Computed values

At the r²SCAN, intrinsic part, bands filled at 300 K level, 2Ha-tantalum(IV) selenide shows a r2SCAN spin Hall conductivity with spin polarization parallel to the spin current of 128 ħ/e S/cm and a spin Hall conductivity σSH from the r2SCAN meta-GGA of -96 ħ/e S/cm.

At the r2SCAN level, HfNbInC (P-6m2) shows a theoretical band-gap energy of 0.00 eV.

Experiment gives Mg2Si (Fm-3m) a band gap of 0.78 eV (optical indirect gap) and a smallest direct gap of 2.17 eV (roughly, at 77 K, by reflectivity). At the QSGW with the vertex level, dimagnesium silicide (Fm-3m) shows an Eg (QSGW with vertex corrections) of 0.75 eV and an Eg^dir (QSGW + vertex) of 2.46 eV.

According to r²SCAN+rVV10, BaBS3 (P1) has a static dielectric constant used in the polaron calculation of 8.8.

According to r2SCAN, the (21-30) surface of ErFe4B (P6/mmm) has a γ_surf of 2.36 J/m2.

According to r²SCAN+D4, Zr5Ge2Te4 (R-3m) has a net spin moment of 0.00 Bohr magnetons per atom.

At the r²SCAN+U level, Li4Ti5O12 (C2/c) shows an elastic shear modulus of 69 GPa and an elastic modulus (E) of 173 GPa.

According to r2SCAN, Hf4Fe2In5 (Pbam) has a mass density of 10.65 g/cm3, a formation energy ΔEcp relative to the most competing phases of 80 meV atom⁻¹, an E_coh of 4.43 eV/atom and a D(EF) of 0.48 per eV per atom.